Computed values

Within r2SCAN, B2 LiAg (remark: doubtful) is found to have a ⟨v_F⟩ of 10.59 10⁵ m/s.
trigonal RuCoNiSi6 (ruthenium cobalt nickel silicide) in #156 was studied in LDA (remark: doubtful: it includes the strain energy of another functional's geometry), where its ΔE_f equals -0.45 eV per atom.
Within PBE, monoclinic ZrTiV2Co4Si4 in #6 (biaxial ε_∥ = -1%, (001) plane) is found to have a mean density of states in a window of roughly ±0.4 eV centred on E_F of 0.809 states/eV per atom, a strain energy per atom of 2.780 meV/atom and a half-trace of the in-plane stress tensor (compression negative) of -3.405 GPa.
trigonal Sn2Pb4C3Ge3 in #156 was studied in LDA, where its average volume per atom equals 22.7 A^3/atom.
trigonal Ge2TaAsTe5 in #156 was studied in optB88-vdW, where its average volume per atom equals 29.2 A^3/atom.
HfZrO4 in P21/c (+3% biaxial strain in the (001) plane, other dimensions held) was studied in PBEsol, where its average nearest-neighbor distance ⟨d_NN⟩ equals 2.110 Å, its minimum first-shell coordination distance d_min of Zr equals 2.114 Å and its longest center-to-vertex distance in the Zr coordination polyhedron equals 2.158 Å.
Within PBEsol, tetragonal Ti-Ta-Ru compound TiTaRu2 in #123 is found to have a mean density of states in a window of roughly ±0.2 eV centred on E_F of 0.782 states/eV per atom and a ⟨v_F⟩ of 3.150 10⁵ m/s.
Within r2SCAN+D3(BJ), a 2D form of GaS (gallium sulfide) is found to have a CBM depth below vacuum of 3.69 eV.
Within PBEsol, tetragonal La2NbVO8 (lanthanum niobium vanadium oxide) in #82 is found to have a ΔE_f of -3.12 eV per atom.
Within rSCAN, thenardite (Na2SO4) in Fddd is found to have a calculated E_g of 5.97 eV.
Within PBEsol, tetragonal HfSiO4 in #115 (remark: without LO-TO splitting) is found to have a highest phonon wavenumber at q = 0 (without LO–TO splitting) of 779 cm-1. In the lab, HfSiO4 (I41/amd) shows a highest zone-centre phonon of 1018 cm⁻¹ (Raman spectroscopy).
rhombohedral TaCr3Si4 (tantalum chromium silicide) in #146 was studied in PBEsol, where its ΔE_f equals -0.33 eV per atom.
Within LAK, MoZrN2 in P63/mmc (on the lattice of MoRuN2) is found to have a calculated E_g of 0.00 eV.
YSc4AlN6 in P4mm was studied in PBEsol, where its mean density of states in a window of roughly ±0.4 eV centred on E_F equals 0.037 states/eV per atom.
spinel Co3O4 (pressure: 1.5 GPa) was studied in PBE, where its maximum atom-resolved spin moment equals 2.279 Bohr magnetons. In experiments on Co3O4 (spinel, Fd-3m) at ambient pressure, the ordered moment is 3.26 μB (powder, for Co, 4.2 K, neutron diffraction).
Within PBE, tetragonal Pb2SnHfO6 (lead tin hafnium oxide) in #123 is found to have a ΔE_f of -1.87 eV per atom.
Within PBE, trigonal BaCd2P2 (barium cadmium phosphide) in #164 (biaxial ε_∥ = +1%, (11-20) plane) (remark: doubtful) is found to have an effective mass of electrons of 0.09 mₑ.
Within GW (G₀W₀@PBE), orthorhombic SnSiO4 in #65 is found to have a calculated E_g of 3.69 eV.
Within MACE-MPA-0 (machine-learned potential), orthorhombic W2MoSi6 (tungsten molybdenum silicide) in #21 (under +3% shear between [001] and [010]) is found to have a strain energy per atom of 7.117 meV/atom and a shear stress τ of 5.611 GPa.
hexagonal SrAuAs (strontium gold arsenide) in #194 (biaxial ε_∥ = -1.5%, (10-10) plane) was studied in PET-OMat-S (machine-learned potential), where its lowest optical-branch frequency at the BZ center (negative for an imaginary mode) equals 48.57 cm-1.
Within LDA, tetragonal SnWO5 (tin tungsten oxide) in #107 is found to have a ΔE_f of -2.00 eV per atom.
Within PBE, tetragonal CdZnS2 (cadmium zinc sulfide) in #115 (remark: without LO-TO splitting) is found to have a highest phonon wavenumber at q = 0 (without LO–TO splitting) of 292 cm-1.
Within PET-OMat-S+D3(BJ) (machine-learned potential), Bi2Te3 in R-3m is found to have a bulk modulus B_0 of 41 GPa. In the lab, Bi2Te3 (R-3m) shows a bulk modulus of 32.5 GPa (alpha, rhombohedral tetradymite).
Within r2SCAN+rVV10, a 2D form of WVSe2Te2 (uniaxial Δa/a_0 = +6% at fixed transverse dimensions, with a the shortest lattice vector) is found to have a mean density of states in a window of roughly ±0.2 eV centred on E_F of 0.507 states/eV per atom.